First-principles data

[HSE] CdZrO3 (space group R32): calculated band gap = 4.08 eV
[GGA-PBE] TaWC (11-20) surface (space group P3m1, No. 156), film 7.7 angstroms in thickness: calculated band gap = 0.00 eV
[HSE] ordered BiSbSe1.5TeS0.5 (space group Cm, No. 8): calculated band gap = 0.41 eV
[HSE] MnHgSeTe (space group P3m1, No. 156) (remark: not the ground state): calculated band gap = 0.00 eV
[GGA-PBE] Ba2ZrTiO6 (space group P4mm): calculated band gap = 2.37 eV; vs experimental value: Ba2ZrTiO6 (alloy, Pm-3m): band gap 3.3 eV (diffuse reflectance)
[AM05] YInTeSe (11-20) surface (space group R3m, No. 160), film 4.2 angstroms in thickness: calculated band gap = 1.76 eV
[PBE0@PBE] AgReO4 (001) surface (space group I4_1/a, No. 88), film 5.8 angstroms in thickness: calculated band gap = 4.50 eV
[HSEsol] marcasite-type RuSb2 (100) surface, film 15.0 angstroms in thickness (remark: doubtful: the step to a band edge, which was taken from another method's bands, may not hold here): calculated band gap = 0.00 eV; vs experimental value: bulk RuSb2 (Pnnm): band gap 0.3 eV (powder, 300 K, thermal activation of conductivity)